{"formula": "PdTa3(100) surface", "sg": "Cmmm, orthorhombic", "case": "film thickness 6.9 Å", "xc": "r2SCAN", "mean distance to the nearest neighbour [Å]": 2.700, "distance between the film's outermost nuclei [Å]": 5.388, "shortest distance between two atoms [Å]": 2.658}
{"formula": "Al2CuO4 spinel", "xc": "r2SCAN+D3(BJ)", "density of states within about 0.4 eV of the Fermi level [states/eV per atom]": 0.424, "spin polarisation near the Fermi level [%]": -97.00, "largest spin moment on one atom [μB]": 0.673}
{"formula": "FeNTi3", "sg": "Cmcm, orthorhombic", "case": "S replacing N (SN), 1/6 substitution", "xc": "PBEsol", "density of states within about 0.4 eV of the Fermi level [states/eV per atom]": 0.725}
{"formula": "C2N3Ta4W", "sg": "Cm, monoclinic", "case": "neutral missing N atom (VN) (site 2 of 3), 30-atom cell, chemical potentials of the pure elements", "xc": "HSE06", "remark": "doubtful: it includes the strain energy of another functional's geometry", "formation energy [eV]": 3.75}
{"formula": "BeTe2Zn(110) surface", "sg": "I-42d, tetragonal", "case": "film thickness 10.3 Å", "xc": "r2SCAN", "ionization potential [eV]": 5.49}
{"formula": "MgRu2Al3", "sg": "P4/mmm", "case": "(110) surface, 8.7 Å film", "xc": "HISS", "remark": "doubtful: it includes the strain energy of another functional's geometry", "surface energy [J/m²]": 1.98}
{"formula": "In2Al3N5", "sg": "C2", "case": "(100) surface, 10.9 Å film", "xc": "r2SCAN", "calculated smallest direct gap [eV]": 0.891}
{"formula": "C3NS4Y8", "sg": "R-3m, rhombohedral", "case": "P replacing S (PS) (site 2 of 2), 1/8 substitution", "xc": "vdW-DF3-opt2", "density of states within about 0.4 eV of the Fermi level [states/eV per atom]": 0.113}
{"formula": "Ba2LaO6Ta", "sg": "R-3, rhombohedral", "xc": "r2SCAN+rVV10", "calculated widest gap near the Fermi level [eV]": 4.190, "calculated gap between filled and empty levels [eV]": 4.190}
{"formula": "Ag2GeS3", "sg": "Cmc21", "case": "In substituting for Ge, 1 in 6", "xc": "r2SCAN", "calculated widest gap near the Fermi level [eV]": 0.901, "calculated gap between filled and empty levels [eV]": 0.000, "measured": "undoped Ag2GeS3 (Cmc21): band gap 2.04 eV (powder, UV-vis diffuse reflectance)"}
{"formula": "SrNbO3", "sg": "Pnma", "case": "(100) surface, 5.7 Å film", "xc": "HSE06", "remark": "doubtful: it includes the strain energy of another functional's geometry", "surface energy [J/m²]": 1.15}
{"formula": "Hf6NO", "sg": "R-3, rhombohedral", "case": "neutral missing Hf atom (VHf), 32-atom cell, chemical potentials of the pure elements", "xc": "MACE-MPA-0 (machine-learned potential)", "formation energy [eV]": 2.84}
{"formula": "Cd3MgSe4", "sg": "P-43m, cubic", "xc": "vdW-DF3-opt1", "remark": "doubtful: it includes the strain energy of another functional's geometry", "energy of mixing from CdSe and MgSe in the F-43m structure [meV/atom]": 1.496}
{"formula": "SrRu2P2", "sg": "I4/mmm", "case": "Cu substituting for Ru, 1 in 10", "xc": "PET-OMat-S (machine-learned potential)", "substitution energy [eV]": 1.33}
{"formula": "CuMg2Pt5", "sg": "I4/mmm, tetragonal", "xc": "PBEsol", "density of states within about 0.4 eV of the Fermi level [states/eV per atom]": 0.603}
{"formula": "Au3Zn13", "sg": "Amm2, orthorhombic", "case": "neutral Zn antisite on the Au site (ZnAu) (next to 1 Au and 11 Zn), gold-rich, 32 atoms/cell", "xc": "r2SCAN", "remark": "doubtful", "formation energy [eV]": 0.78}